| Compound | Symmetry | System | Method | Average volume per atom [Å³/atom] | experiment |
|---|---|---|---|---|---|
| Mo5NbW2 | P-4m2, tetragonal | - | DFT (r2SCAN) | 16 | - |
| MoRuTaW | F-43m, cubic | - | DFT (r2SCAN) | 16 | - |
| CuHgLiS4Si | I-4, tetragonal | - | r2SCAN+SOC | 20 | - |
| In3AlAs2SbP | Cm | - | r2SCAN+rVV10 | 27 | - |
| CdCs2SSe | Ima2, orthorhombic | - | rev-vdW-DF2 | 38 | - |
| In2SbSn | R3m, rhombohedral | - | DFT (r2SCAN) | 29 | - |
| Ag2As3CuSr3 | R32, rhombohedral | under 2 GPa | PET-OMat-S (machine-learned potential) | 24 | - |
| Cd3Mg5S6Se2 | P3m1, trigonal | - | DFT-PBEsol | 24 | - |
| Zr6CuP2 | P-62m | - | PET-OMat-S (machine-learned potential) | 19 | - |
| alpha-Ti | P63/mmc | -2.4% uniaxial strain along [1-100] | GFN1-xTB (tight binding) | 18 | unstrained Ti (P63/mmc): volume 17.66 Å³/atom (diffraction) |
| MgCdHgZnS4 | Pm | - | MACE-MPA-0 (machine-learned potential) | 24 | - |
| AuCaGe2Pd | I-4m2, tetragonal | - | DFT-PBEsol | 19 | - |
| B2F2PbS3 | P31m, trigonal | - | DFT (LDA) | 16 | - |
| Ca6Se8Zr | Fm-3m, cubic | under 4 GPa | PBEsol0 | 25 | - |
| Cd3Se2Te2Zn | R3m, rhombohedral | - | rVV10 | 32 | - |
| Ge2Sn | P-3m1, trigonal | +0.5% (0001) biaxial strain | BEEF-vdW | 29 | - |
| Mn3Nb2Ti | P4/mmm, tetragonal | - | DFT-PBEsol | 13 | - |
| Mg4S2Te3Zn | R3m, rhombohedral | - | hybrid DFT (HSE06) | 28 | - |
| La4Zr | R-3m, rhombohedral | under 2 GPa | DFT-PBEsol | 29 | - |
| CoSb2-type IrN2 | - | -1.5% strain applied along the [100] axis | GAM | 9 | - |
| Cd3S3TeZn | P3m1, trigonal | - | Stillinger-Weber (force field) | 25 | - |
| In3Al2As5 | R3m | - | vdW-DF3-opt1 | 26 | - |
| 2H-SnS2 | P-3m1 | - | rVV10 | 24 | - |
| δ-Pd2Al3 | P-3m1 | at 4.5 GPa | r2SCAN+SOC | 15 | - |